Computed values

Task: estimate the DFT (LDA) result for RuAl$_2$ (Fm$\bar{3}$m).
Answer: C$_{44}$ 40.26 GPa, Poisson's ratio from the Hill-averaged bulk and shear moduli 0.359, polycrystalline longitudinal sound velocity 5.990 km/s, aggregate shear-wave velocity V$_S$ 2.812 km/s and θ$_D$ from the mean sound velocity 374.1 K
As measured, RuAl2 (orthorhombic TiSi2 type, Fddd) has a Debye temperature of 520 K (ceramic, from elastic constants, ultrasonic pulse echo).

Task: estimate the SevenNet-0 (machine-learned potential) result for CsRb2IrO4 (I-4m2).
Answer: C$_{44}$ 7.35 GPa, Poisson's ratio from the Hill-averaged bulk and shear moduli 0.312, polycrystalline longitudinal sound velocity 2.786 km/s, aggregate shear-wave velocity V$_S$ 1.455 km/s and θ$_D$ from the mean sound velocity 172.1 K

Q: What does MACE-MPA-0 (machine-learned potential) give for Ti$_7$Sn (I4/mmm) (constrained to the V$_7$Sn lattice)?
A: The C$_{44}$ is 69.19 GPa, the Poisson's ratio from the Hill-averaged bulk and shear moduli is 0.400, the polycrystalline longitudinal sound velocity is 6.672 km/s, the aggregate shear-wave velocity V$_S$ is 2.724 km/s and the θ$_D$ from the mean sound velocity is 378.5 K.

Task: estimate the SevenNet-0 (machine-learned potential) result for Sr$_4$Si$_3$O$_{10}$ (I4/mmm).
Answer: C$_{44}$ 103.2 GPa, Poisson's ratio from the Hill-averaged bulk and shear moduli 0.241, polycrystalline longitudinal sound velocity 7.274 km/s, aggregate shear-wave velocity V$_S$ 4.250 km/s and θ$_D$ from the mean sound velocity 631.0 K

Q: What does MACE-MPA-0 (machine-learned potential) give for Zr$_2$V$_3$Mo$_2$ (R$\bar{3}$m) (remark: doubtful: it relaxed to a cell whose proportions differ from the given one's by over 8%)?
A: The C$_{44}$ is 47.27 GPa, the Poisson's ratio from the Hill-averaged bulk and shear moduli is 0.413, the polycrystalline longitudinal sound velocity is 5.108 km/s, the aggregate shear-wave velocity V$_S$ is 1.969 km/s and the θ$_D$ from the mean sound velocity is 260.9 K.

Task: estimate the MACE-MPA-0 (machine-learned potential) result for GeZrO$_3$ (R3m).
Answer: C$_{44}$ 29.56 GPa, Poisson's ratio from the Hill-averaged bulk and shear moduli 0.340, polycrystalline longitudinal sound velocity 5.923 km/s, aggregate shear-wave velocity V$_S$ 2.917 km/s and θ$_D$ from the mean sound velocity 394.2 K

Q: What does EAM (force field) give for Co$_2$Cu$_4$Al (R3m)?
A: The C$_{44}$ is 29.28 GPa, the Poisson's ratio from the Hill-averaged bulk and shear moduli is 0.343, the polycrystalline longitudinal sound velocity is 4.466 km/s, the aggregate shear-wave velocity V$_S$ is 2.182 km/s and the θ$_D$ from the mean sound velocity is 316.8 K.

Q: What does MACE-MPA-0 (machine-learned potential) give for Ru$_7$Ir (P$\bar{6}$m2)?
A: The C$_{44}$ is 185.1 GPa, the Poisson's ratio from the Hill-averaged bulk and shear moduli is 0.255, the polycrystalline longitudinal sound velocity is 6.947 km/s, the aggregate shear-wave velocity V$_S$ is 3.984 km/s and the θ$_D$ from the mean sound velocity is 547.6 K.

Q: What does PET-OMAD-S (machine-learned potential) give for Al3B3P4As2 (P3m1)?
A: The C$_{44}$ is 48.82 GPa, the Poisson's ratio from the Hill-averaged bulk and shear moduli is 0.266, the empirically predicted hardness H$_V$ is 8.306 GPa, the polycrystalline longitudinal sound velocity is 7.290 km/s, the aggregate shear-wave velocity V$_S$ is 4.114 km/s and the θ$_D$ from the mean sound velocity is 535.4 K.

Q: What does hybrid DFT (HSE06) give for LaAuCdAs$_2$ (P3m1)?
A: The C$_{44}$ is 3.49 GPa and the Poisson's ratio from the Hill-averaged bulk and shear moduli is 0.335.

Task: estimate the EAM (force field) result for Ti$_2$Co$_3$Al$_2$ (R3m) (remark: doubtful: it relaxed to a cell whose proportions differ from the given one's by over 8%).
Answer: C$_{44}$ 41.71 GPa, Poisson's ratio from the Hill-averaged bulk and shear moduli 0.322, polycrystalline longitudinal sound velocity 5.736 km/s, aggregate shear-wave velocity V$_S$ 2.939 km/s and θ$_D$ from the mean sound velocity 401.7 K

Q: What does PET-OMat-S (machine-learned potential) give for TiNi$_6$Pb (P4/mmm)?
A: The C$_{44}$ is 80.96 GPa, the Poisson's ratio from the Hill-averaged bulk and shear moduli is 0.314, the polycrystalline longitudinal sound velocity is 5.065 km/s, the aggregate shear-wave velocity V$_S$ is 2.638 km/s and the θ$_D$ from the mean sound velocity is 376.6 K.

Q: What does PET-MAD-S 1.6 (machine-learned potential) give for Ir4MgZnHf2 (I4/mmm)?
A: The C$_{44}$ is 104.0 GPa, the Poisson's ratio from the Hill-averaged bulk and shear moduli is 0.335, the polycrystalline longitudinal sound velocity is 4.228 km/s, the aggregate shear-wave velocity V$_S$ is 2.107 km/s and the θ$_D$ from the mean sound velocity is 281.2 K.

Q: What does SG4 give for In$_3$Al$_3$As$_2$Sb$_4$ (P3m1)?
A: The C$_{44}$ is 19.91 GPa, the Poisson's ratio from the Hill-averaged bulk and shear moduli is 0.302, the empirically predicted hardness H$_V$ is 3.633 GPa, the polycrystalline longitudinal sound velocity is 4.130 km/s, the aggregate shear-wave velocity V$_S$ is 2.201 km/s and the θ$_D$ from the mean sound velocity is 236.7 K.

Q: What does PET-OMat-S (machine-learned potential) give for Sc$_4$PtCo$_2$Ga (R$\bar{3}$m)?
A: The C$_{44}$ is 40.37 GPa, the Poisson's ratio from the Hill-averaged bulk and shear moduli is 0.314, the polycrystalline longitudinal sound velocity is 4.901 km/s, the aggregate shear-wave velocity V$_S$ is 2.554 km/s and the θ$_D$ from the mean sound velocity is 331.0 K.

Q: What does PET-OMat-S (machine-learned potential) give for Hf$_2$MnCo$_3$ (R$\bar{3}$m)?
A: The C$_{44}$ is 56.76 GPa, the Poisson's ratio from the Hill-averaged bulk and shear moduli is 0.315, the polycrystalline longitudinal sound velocity is 4.654 km/s, the aggregate shear-wave velocity V$_S$ is 2.421 km/s and the θ$_D$ from the mean sound velocity is 336.9 K.

Q: What does PET-MAD-S 1.6 (machine-learned potential) give for BaAgAlF$_6$ (P312)?
A: The C$_{44}$ is 26.28 GPa, the Poisson's ratio from the Hill-averaged bulk and shear moduli is 0.390, the polycrystalline longitudinal sound velocity is 4.178 km/s, the aggregate shear-wave velocity V$_S$ is 1.776 km/s and the θ$_D$ from the mean sound velocity is 235.9 K.

Q: What does PET-OMat-S (machine-learned potential) give for NiAg4 (I4/mmm)?
A: The C$_{44}$ is 48.72 GPa, the Poisson's ratio from the Hill-averaged bulk and shear moduli is 0.378, the polycrystalline longitudinal sound velocity is 3.688 km/s, the aggregate shear-wave velocity V$_S$ is 1.631 km/s and the θ$_D$ from the mean sound velocity is 216.3 K.

Q: What does DFT-PBEsol give for IrSn$_2$ (Fm$\bar{3}$m)?
A: The C$_{44}$ is 33.87 GPa, the Poisson's ratio from the Hill-averaged bulk and shear moduli is 0.370, the polycrystalline longitudinal sound velocity is 3.985 km/s, the aggregate shear-wave velocity V$_S$ is 1.808 km/s and the θ$_D$ from the mean sound velocity is 219.0 K.

Task: estimate the SevenNet-l3i5 (machine-learned potential) result for Cu2GaInO4 (P-3m1).
Answer: C$_{44}$ 26.79 GPa, Poisson's ratio from the Hill-averaged bulk and shear moduli 0.360, polycrystalline longitudinal sound velocity 5.689 km/s, aggregate shear-wave velocity V$_S$ 2.662 km/s and θ$_D$ from the mean sound velocity 382.0 K

Task: estimate the Stillinger-Weber (force field) result for Cd5HgSe3Te3 (P3m1).
Answer: C$_{44}$ 20.66 GPa, Poisson's ratio from the Hill-averaged bulk and shear moduli 0.294, polycrystalline longitudinal sound velocity 3.527 km/s, aggregate shear-wave velocity V$_S$ 1.906 km/s and θ$_D$ from the mean sound velocity 202.1 K

Q: What does PET-OMAD-S (machine-learned potential) give for Nb$_3$Ti$_2$Mo$_2$ (R$\bar{3}$m)?
A: The C$_{44}$ is 37.78 GPa, the Poisson's ratio from the Hill-averaged bulk and shear moduli is 0.409, the polycrystalline longitudinal sound velocity is 4.854 km/s, the aggregate shear-wave velocity V$_S$ is 1.907 km/s and the θ$_D$ from the mean sound velocity is 253.3 K.

Q: What does MACE-MPA-0 (machine-learned potential) give for TiGeO$_4$ (I$\bar{4}$) (constrained to the SiGeO$_4$ lattice)?
A: The C$_{44}$ is 6.54 GPa, the Poisson's ratio from the Hill-averaged bulk and shear moduli is 0.353, the polycrystalline longitudinal sound velocity is 3.584 km/s, the aggregate shear-wave velocity V$_S$ is 1.708 km/s and the θ$_D$ from the mean sound velocity is 225.7 K.

Task: estimate the SevenNet-0 (machine-learned potential) result for LaNiGa$_5$ (P4/mmm).
Answer: C$_{44}$ 20.88 GPa, Poisson's ratio from the Hill-averaged bulk and shear moduli 0.348, polycrystalline longitudinal sound velocity 4.024 km/s, aggregate shear-wave velocity V$_S$ 1.941 km/s and θ$_D$ from the mean sound velocity 243.4 K

Q: What does EAM (force field) give for TiTa$_4$W$_5$ (P4/mmm)?
A: The C$_{44}$ is 120.4 GPa, the Poisson's ratio from the Hill-averaged bulk and shear moduli is 0.309, the polycrystalline longitudinal sound velocity is 4.692 km/s, the aggregate shear-wave velocity V$_S$ is 2.465 km/s and the θ$_D$ from the mean sound velocity is 320.7 K.

Task: estimate the MACE-MPA-0 (machine-learned potential) result for Ti$_5$WMn$_4$ (P4/mmm) (at 4 gigapascals).
Answer: C$_{44}$ 44.16 GPa, Poisson's ratio from the Hill-averaged bulk and shear moduli 0.371, polycrystalline longitudinal sound velocity 5.735 km/s, aggregate shear-wave velocity V$_S$ 2.600 km/s and θ$_D$ from the mean sound velocity 366.5 K

Q: What does DFT-PBEsol give for NiPbF$_6$ (R$\bar{3}$)?
A: The C$_{44}$ is 42.98 GPa, the maximum site-projected spin moment is 1.625 μB, the Poisson's ratio from the Hill-averaged bulk and shear moduli is 0.171, the polycrystalline longitudinal sound velocity is 3.287 km/s, the aggregate shear-wave velocity V$_S$ is 2.071 km/s and the θ$_D$ from the mean sound velocity is 285.2 K.

Task: estimate the MACE-MPA-0 (machine-learned potential) result for Ti$_4$WN$_5$ (I4/mmm).
Answer: C$_{44}$ 61.34 GPa, Poisson's ratio from the Hill-averaged bulk and shear moduli 0.317, polycrystalline longitudinal sound velocity 7.414 km/s, aggregate shear-wave velocity V$_S$ 3.836 km/s and θ$_D$ from the mean sound velocity 599.8 K

Task: estimate the PET-OMAD-S (machine-learned potential) result for Ta$_8$Zn (I4/mmm).
Answer: C$_{44}$ 66.62 GPa and Poisson's ratio from the Hill-averaged bulk and shear moduli 0.399

Q: What does EAM (force field) give for CoNiCu$_2$ (P$\bar{6}$m2)?
A: The C$_{44}$ is 48.06 GPa, the Poisson's ratio from the Hill-averaged bulk and shear moduli is 0.295, the polycrystalline longitudinal sound velocity is 4.964 km/s, the aggregate shear-wave velocity V$_S$ is 2.676 km/s and the θ$_D$ from the mean sound velocity is 394.0 K.

Q: What does PET-OMat-S (machine-learned potential) give for La$_2$Ir$_4$GeSi$_3$ (P$\bar{4}$m2)?
A: The C$_{44}$ is 74.16 GPa, the Poisson's ratio from the Hill-averaged bulk and shear moduli is 0.327, the polycrystalline longitudinal sound velocity is 4.666 km/s, the aggregate shear-wave velocity V$_S$ is 2.367 km/s and the θ$_D$ from the mean sound velocity is 301.0 K.

Task: estimate the PET-OMat-S (machine-learned potential) result for Au$_6$NiBi (P4/mmm).
Answer: C$_{44}$ 2.08 GPa, Poisson's ratio from the Hill-averaged bulk and shear moduli 0.475, polycrystalline longitudinal sound velocity 2.696 km/s, aggregate shear-wave velocity V$_S$ 0.590 km/s and θ$_D$ from the mean sound velocity 75.69 K